DFT results

Crystal & Symmetry & Case & Method & Remark & net spin moment [μB/atom] & expt. \\
\hline
W2CuLi2O8 & P-1 & under uniaxial strain of -1.5% in the [100] direction & DFT (PBE) & - & 0.08 & - \\
SnFeF4 & Cmmm & - & DFT (PBEsol) & - & 0.67 & - \\
FeNi & P4mm & initial symmetry P4mm & MS2 & - & 1.70 & Fe0.5Ni0.5 (alloy, Fm-3m): saturation moment per atom 1.65 μB (magnetisation) \\
VWTe4 & - & sheet & r²SCAN+rVV10 & - & 0.15 & - \\
ferrous selenide (FeSe) & P63/mmc & ↑↓↑↓ spin stacking of (0001) planes & DFT (PBEsol) & doubtful & 0.00 & - \\
half-Heusler AuMnSb & - & - & r2SCAN meta-GGA & not the ground state & 1.62 & - \\
Fe5B2Si & I4/mcm & under uniaxial strain of +1.5% in the [001] direction & DFT (PBE) & - & 1.11 & unstrained Fe5B2Si (tetragonal Cr5B3 type, I4/mcm): saturation moment per atom 1.133 μB (ceramic, 5 K, SQUID magnetometry) \\
Ru2PbBaO6 & I-42m & same cell size and shape as SrPbRu2O6 & DFT (PBE) & - & 0.36 & - \\